Computed values

formula, space group, measured, functional, bulk modulus B [GPa]
Si2 V1, Cmcm, "Si2 V1 (P6222): bulk modulus 167.2 GPa (single crystal, Hill average of measured single-crystal elastic constants)", r2SCAN, 161
Br4 Ca1 Cs2, I4/mmm, -, r2SCAN+rVV10, 18